Calculated properties

[DFT-LDA] W₂S₃Se [P3m1]: theoretical widest gap near the Fermi level = 0.744 eV, theoretical gap between filled and empty levels = 0.744 eV
[PET-OMat-S (machine-learned potential)] Cd₂Zn₃S₃Se₂ [R3m]: lowest optical phonon at the zone centre (negative if imaginary) = 32.24 cm⁻¹
[DFT (PBE)] ZrO₂ (zirconia), slab cut parallel to the (001) plane, thickness ≈ 8 Å, Hf substituted for the outermost Zr: theoretical band gap = 3.1 eV
[DFT (PBE)] Au3AgIn [P3m1], (11-20) surface, 4.6 Å film: mean distance to the nearest neighbour = 2.800 Å, distance between the film's outermost nuclei = 2.786 Å, shortest distance between two atoms = 2.775 Å
[r2SCAN meta-GGA] Sc₂AlIn₃N₆ [P2/m] (remark: doubtful): hole mass (harmonic mean over directions) = 0.673 m_e
[r²SCAN+rVV10] TaSnSe₄ [P2/m], freestanding sheet, 1 layer thick: density of states at the Fermi level = 0.468 states/eV per atom
[PET-OMat-S (machine-learned potential)] Cs2ZrPAs [Immm] (remark: doubtful: it relaxed to a cell whose proportions differ from the given one's by over 8%; without LO-TO splitting): top optical phonon = 261 cm⁻¹
[r2SCAN meta-GGA] KNaMn₂Fe₂As₄ [Cmm2]: net moment = 0.8 μB per atom
[MEAM (force field)] Pt (platinum) [Fm3̄m], (111) surface, 15.9 Å thick film: surface energy = 1.7 J/m² [expt.: Pt (Fm-3m): mean surface energy = 2.28 J/m² (solid at melting point)]
[r2SCAN meta-GGA] GaAlAs2 [P3m1], neutral Al vacancy (site 1 of 4), 48-atom cell: mean outward shift of the defect site's first shell of neighbours = -0.110 Å, largest shift of a host atom = 0.151 Å
[vdW-DF-C09] RbInS2 [I-42d], (110) surface, 7.8 Å film: theoretical smallest direct gap = 2.146 eV
[r2SCAN meta-GGA] MgZnO₂(101̄0) slab [R3̄m], 4.3 Å thick film: ionization potential = 4.1 eV
[DFT (PBEsol)] α-GeTe [R3m]: volume = 26 Å³ per atom [expt.: GeTe (Fm-3m): volume = 27.16 Å³/atom (diffraction)]
[DFT (PBE)] TaN (tantalum nitride), slab cut parallel to the (112̄0) plane, thickness ≈ 10 Å, V substituted for the outermost Ta: mean distance to the nearest neighbour = 2.138 Å, height between the outermost atoms = 8.447 Å, distance from a replaced site to the nearest atom of the rest of the film = 1.978 Å
[DFT (PBEsol)] InAlO₃ [C2/m]: mean distance from In to its 4 nearest neighbours = 2.101 Å
[DFT-LDA] Sn₃SiGe₂C₆ [Cm], Ga substitutional on Ge, 1 out of 6: theoretical widest gap near the Fermi level = 1.223 eV, theoretical gap between filled and empty levels = 0.000 eV
[WC] Ba2ScTaO6 [Amm2], N substituting for O (next to 2 Ta), 1 in 18 (remark: doubtful: the moment doesn't fit the electron count, so bands are partly filled on this k-mesh): net spin moment of the cell = 0.557 μB, largest spin moment on one atom = 0.294 μB
[r2SCAN meta-GGA] CrNb2CN2 [Imm2], (010) surface, 6.5 Å film: mean distance to the nearest neighbour = 2.095 Å, distance between the film's outermost nuclei = 4.634 Å, shortest distance between two atoms = 2.026 Å
[DFT (PBEsol)] Al₃GaH₁₂ [R3̄m]: mean electron mass = 0.43 electron masses
[DFT (PBEsol)] RhNiAs [P4/nmm]: volume = 13 Å³ per atom [expt.: volume = 13.05 Å³/atom (diffraction)]
[DFT (PBE)] Cu₆SnSi [Pmm2]: volume = 13 Å³ per atom
[DFT (PBEsol)] Sc₃AlIn₂N₆ [P31m], neutral N self-interstitial, 36-atom supercell, referenced to the pure elements: defect formation energy = 3.1 eV
[HSE06 hybrid DFT] Mg₂CdHg₂S₂Te₃(010) slab [Cm], 6.5 Å thick film: electron affinity = 3.5 eV
[DFT (PBE)] VNiSi [F-43m]: density of states within about 0.2 eV of the Fermi level = 1.325 states/eV per atom, mean Fermi velocity = 1.361 10⁵ m/s, spin polarisation near the Fermi level = 83.10 %, largest spin moment on one atom = 0.808 μB
[rev-vdW-DF2] Ta₃CN₂(010) slab [Amm2], 9.1 Å thick film: density of states within about 0.2 eV of the Fermi level = 0.470 states/eV per atom
[DFT-LDA] Ti₄C₃N [R3̄m]: density of states within about 0.4 eV of the Fermi level = 0.218 states/eV per atom
[DFT (PBE)] MoP (molybdenum phosphide) [P6̄m2], (112̄0) surface, 6.5 Å thick film: surface energy = 2.3 J/m²
[r2SCAN meta-GGA] In₂AlGaAs₃Sb [Pm]: lattice constant a = 7.376 Å, lattice constant b = 4.227 Å, lattice constant c = 7.390 Å
[optB88-vdW] Al₂NP [R3̄m], Se substitutional on P, 1 out of 7: density of states within about 0.4 eV of the Fermi level = 0.189 states/eV per atom
[DFT (PBE)] SnGeO₄ [Cmmm], Al substitutional on Ge, 1 out of 4: lattice constant a = 6.538 Å, lattice constant b = 6.631 Å, lattice constant c = 3.084 Å, mean distance from the doped site to its 6 nearest neighbours = 1.950 Å, change in volume per atom = -0.112 %
[PET-OMAD-S (machine-learned potential)] CsRbSnBr₆ [F4̄3m]: volume = 34 Å³ per atom
[DFT (PBEsol)] TiSn₂S₃Se₃ [P3m1], neutral S antisite on the Sn site (site 1 of 2), 36-atom supercell, referenced to the pure elements (remark: doubtful: it includes the strain energy of another functional's geometry): defect formation energy = 1.8 eV